Calculated properties

CaCu5-type YCo5 (-1.5% biaxial strain in the (10-10) plane, other dimensions held) was studied in DFT (PBE), where its net moment equals 1.15 μB/atom. As measured, unstrained YCo5 (P6/mmm) has a saturation moment per atom of 1.383 μB (low-temperature magnetization).

Within RPBE, tetragonal vanadium(IV) oxide (VO2) in I4_1/amd is found to have a net moment of 0.33 μB/atom.

A sheet of CrSe2 was studied in LDA (VWN), where its net moment equals 0.71 μB/atom.

hexagonal WReTe4 in P-6m2 (at 1 GPa) was studied in rVV10, where its net moment equals 0.12 μB/atom.

tetragonal KFe2BiAs in I4mm (+1.5% biaxial strain in the (100) plane) was studied in WC, where its net moment equals 0.81 μB/atom.

trigonal FeCo8Ni in P3m1 was studied in DFT (PBEsol), where its net moment equals 1.54 μB/atom.

tetragonal MnHg3 in P4/mmm was studied in RPBE, where its net moment equals 0.00 μB/atom.

Within LDA (VWN), cubic Ir2FeSn in Fm-3m is found to have a net moment of 0.90 μB/atom.